Simulation summary

compound; space group; theory; remark; volume [Å³ per atom]; experimental value
SrSc2S4; Cmcm; DFT (PBEsol); -; 21; SrSc2S4 (Pnma): volume = 21.44 Å³/atom (diffraction)
Mg2TaN3; C2/m; DFT (PBEsol); -; 10; -
Ti7Fe5Co; Cm; r2SCAN meta-GGA; doubtful; 14; -
MgPt2Si2; C2/m; MACE-MPA-0 (machine-learned potential); -; 17; -
Ca3PbAg4Bi4; Cm; DFT (PBEsol); -; 26; -
Hf3TiP5; Cm; r2SCAN meta-GGA; -; 19; -
W2Ru2Cu3Ni; Fmmm; DFT (PBEsol); -; 13; -
La2YIn3Te6; C2/m; PET-OMat-S (machine-learned potential); -; 37; -
Mg2La2BiSbO; Cmcm; HSE06 hybrid DFT; -; 24; -
Ba2Ag4SnAs3; P-4m2; PET-MAD-S 1.6 (machine-learned potential); -; 24; -
Sb2TeSeBr2; Pm; MACE-MPA-0+D3(BJ) (machine-learned potential); -; 32; -
RbSbTe2; R3m; PET-MAD-S 1.6 (machine-learned potential); -; 38; -
VPtPd6; P4/mmm; HSE06 hybrid DFT; doubtful; 15; -
HfIrSn; Pnma; r2SCAN meta-GGA; -; 19; -
Cd3S2Se; Fdd2; r2SCAN meta-GGA; -; 26; -
B8C4Se3S; C2; HSE06 hybrid DFT; -; 9; -